Compound  Space group  Case  Method  Remark  Result  measured
Rb$_2$In$_2$As$_2$O  C2/m, No. 12  S at the O position, sublattice concentration 1/4  r²SCAN  -  length of lattice vector a 13.40 Å; lattice parameter b 4.311 Å; unit-cell parameter c 8.161 Å; average distance from the dopant site to its 2 nearest neighbors 2.480 Å; relative change in volume per atom 3.670 %  -
niobium hemicarbide  Pbcn, No. 60  Mo at the Nb position, sublattice concentration 1/16  r²SCAN  -  length of lattice vector a 4.939 Å; lattice parameter b 6.254 Å; unit-cell parameter c 5.408 Å; average distance from the dopant site to its 3 nearest neighbors 2.151 Å; relative change in volume per atom -0.849 %  -
FeSi-type PdAl  -  Ge at the Al position, sublattice concentration 1/16  r²SCAN  -  length of lattice vector a 4.869 Å; average distance from the dopant site to its 7 nearest neighbors 2.608 Å; relative change in volume per atom 0.245 %  -
Ga$_8$Te$_3$Se$_5$  P3m1, No. 156  Sb at the Se position (site 5 of 5), 20% Sb doping  r2SCAN+D3(BJ)  -  length of lattice vector a 3.889 Å; unit-cell parameter c 32.99 Å; average distance from the dopant site to its 3 nearest neighbors 2.694 Å; relative change in volume per atom 1.286 %  -
MgCd$_2$HgS$_4$  I$\bar{4}$2m, No. 121  Be at the Mg position, sublattice concentration 1/4  r²SCAN  -  length of lattice vector a 5.778 Å; unit-cell parameter c 11.55 Å; average distance from the dopant site to its 4 nearest neighbors 2.164 Å; relative change in volume per atom -2.818 %  -
TaNbMoP$_3$  Cm, No. 8  -  r²SCAN  -  length of lattice vector a 8.685 Å; lattice parameter b 3.296 Å; unit-cell parameter c 6.588 Å  -
LiC$_2$HO$_2$  P$\bar{1}$, No. 2  -  GGA-PBEsol  -  length of lattice vector a 3.326 Å; lattice parameter b 4.921 Å; unit-cell parameter c 7.455 Å; crystal density 1.826 g/cc; average nearest-neighbor distance 1.325 Å; minimum nearest-neighbour distance 1.097 Å  a = 3.339, b = 4.93, c = 7.474 Å (120 K, X-ray diffraction, on the paper's own axes)
skutterudite BaPt$_4$Ge$_{12}$  -  Al at the Ge position, 8.33% Al doping  r²SCAN  -  length of lattice vector a 8.752 Å; average distance from the dopant site to its 4 nearest neighbors 2.573 Å; relative change in volume per atom 1.180 %  -
FeAl2  P4/mmm  Ru substituting for Fe, 1 in 8  GGA-PBEsol  -  length of lattice vector a 4.159 Å; unit-cell parameter c 2.632 Å; average distance from the dopant site to its 10 nearest neighbors 2.539 Å; relative change in volume per atom 1.829 %  -
Zr$_6$BiSb  Pm$\bar{3}$, No. 200  As at the Bi position, sublattice concentration 1/4  r²SCAN  -  length of lattice vector a 5.623 Å; average distance from the dopant site to its 12 nearest neighbors 3.048 Å; relative change in volume per atom -1.447 %  -
BaMgO$_2$  P4/nmm, No. 129  -  HSE  -  length of lattice vector a 3.928 Å; unit-cell parameter c 7.792 Å; crystal density 5.348 g/cc; average nearest-neighbor distance 2.186 Å; minimum nearest-neighbour distance 2.029 Å  -
PdSO4  C2/c  P substituting for O (site 2 of 2), 1 in 32  GGA-PBEsol  -  length of lattice vector a 7.267 Å; lattice parameter b 6.615 Å; unit-cell parameter c 7.517 Å; average distance from the dopant site to its nearest neighbor 2.145 Å; relative change in volume per atom 1.864 %  -
ZnBi2F12  -  sheet  HSE  doubtful: two programs disagree under PBEsol  length of lattice vector a 5.314 Å; lattice parameter b 5.591 Å; vertical distance between the top and bottom atoms 7.574 Å  -
SiSb$_4$Te$_7$  P$\bar{3}$m1, No. 164  -  r2SCAN+rVV10  -  length of lattice vector a 4.244 Å; unit-cell parameter c 24.13 Å  -
MoIr$_2$Rh  Cmcm, No. 63  Mn at the Rh position, sublattice concentration 1/8  r²SCAN  -  length of lattice vector a 5.478 Å; lattice parameter b 9.481 Å; unit-cell parameter c 4.363 Å; average distance from the dopant site to its 12 nearest neighbors 2.681 Å; relative change in volume per atom -0.616 %  -
WRh$_3$  P6$_3$/mmc, No. 194  Cr at the W position, sublattice concentration 1/6  r²SCAN  -  length of lattice vector a 5.455 Å; unit-cell parameter c 4.339 Å; average distance from the dopant site to its 12 nearest neighbors 2.713 Å; relative change in volume per atom -0.429 %  -
CoPd  P3m1, No. 156  -  r²SCAN  -  length of lattice vector a 5.334 Å; unit-cell parameter c 12.78 Å  -
V$_4$AlSe$_8$  F$\bar{4}$3m, No. 216  Ti at the vanadium position, sublattice concentration 1/8  r²SCAN  -  length of lattice vector a 10.29 Å; average distance from the dopant site to its 9 nearest neighbors 2.795 Å  -
β-tungsten diphosphide  -  -  r²SCAN  -  length of lattice vector a 3.181 Å; lattice parameter b 11.18 Å; unit-cell parameter c 4.990 Å  a = 3.164, c = 4.98 Å (orthorhombic Cmc2_1, powder X-ray diffraction, on the paper's own axes)
Ta$_3$MnGa$_2$C$_2$  P3m1, No. 156  Zr at the Ta position (site 2 of 3), sublattice concentration 1/12  r²SCAN  -  length of lattice vector a 3.111 Å; unit-cell parameter c 13.22 Å; average distance from the dopant site to its 3 nearest neighbors 2.265 Å; relative change in volume per atom 1.196 %  -
Ta$_2$CrSe$_4$Te$_2$  P3m1, No. 156  -  rVV10  not the ground state; doubtful  length of lattice vector a 3.503 Å; unit-cell parameter c 20.48 Å  -
InGa$_3$Te$_4$  P6$_3$mc, No. 186  -  r2SCAN+D3(BJ)  -  length of lattice vector a 4.126 Å; unit-cell parameter c 34.44 Å  -
TiCoNi$_6$  P4/mmm, No. 123  Cu at the Ni position (site 2 of 2), sublattice concentration 1/24  r²SCAN  -  length of lattice vector a 5.010 Å; unit-cell parameter c 3.535 Å; average distance from the dopant site to its 12 nearest neighbors 2.516 Å; relative change in volume per atom 0.317 %  -
MgSc6Ir5  C2/m  -  r²SCAN  -  length of lattice vector a 7.924 Å; lattice parameter b 13.85 Å; unit-cell parameter c 4.596 Å  -
YCu4  I4/mmm  -  r²SCAN  -  length of lattice vector a 5.815 Å; unit-cell parameter c 4.500 Å; crystal density 7.488 g/cc; average nearest-neighbor distance 2.407 Å; minimum nearest-neighbour distance 2.294 Å  -
ScHf3C2S2  P3m1  -  r²SCAN  -  length of lattice vector a 3.391 Å; unit-cell parameter c 12.02 Å; crystal density 9.275 g/cc; average nearest-neighbor distance 2.383 Å; minimum nearest-neighbour distance 2.273 Å  -
WMo$_3$Se$_6$Te$_2$  Pm, No. 6  Sb at the Te position (next to 2 Mo and 1 W), sublattice concentration 1/4  r2SCAN+rVV10  -  length of lattice vector a 5.823 Å; lattice parameter b 3.318 Å; unit-cell parameter c 13.60 Å; average distance from the dopant site to its 3 nearest neighbors 2.772 Å; relative change in volume per atom -0.456 %  -
Pb$_5$CdSe$_3$Te$_3$  P1, No. 1  Sb at the Te position (next to 1 Cd and 5 Pb), sublattice concentration 1/6  r²SCAN  -  length of lattice vector a 4.391 Å; lattice parameter b 7.695 Å; unit-cell parameter c 11.76 Å; average distance from the dopant site to its 6 nearest neighbors 3.118 Å; relative change in volume per atom -0.558 %  -
SrCo$_2$Ga$_9$  P6/mmm, No. 191  -  r²SCAN  -  length of lattice vector a 7.809 Å; unit-cell parameter c 3.881 Å  -
In$_8$As$_7$Sb  R3, No. 146  N at the As position (site 2 of 3), sublattice concentration 1/14  r²SCAN  -  length of lattice vector a 10.57 Å; unit-cell parameter c 12.87 Å; average distance from the dopant site to its 4 nearest neighbors 2.243 Å; relative change in volume per atom -3.415 %  -
B$_2$PAs  I$\bar{4}$2d, No. 122  S at the As position, sublattice concentration 1/10  r²SCAN  -  length of lattice vector a 4.648 Å; unit-cell parameter c 9.275 Å; average distance from the dopant site to its 4 nearest neighbors 2.025 Å; relative change in volume per atom -0.793 %  -
LaZnAl  P4/nmm, No. 129  Ga at the Al position, sublattice concentration 1/8  r²SCAN  -  length of lattice vector a 4.363 Å; unit-cell parameter c 7.420 Å; average distance from the dopant site to its 4 nearest neighbors 2.678 Å; relative change in volume per atom 0.016 %  -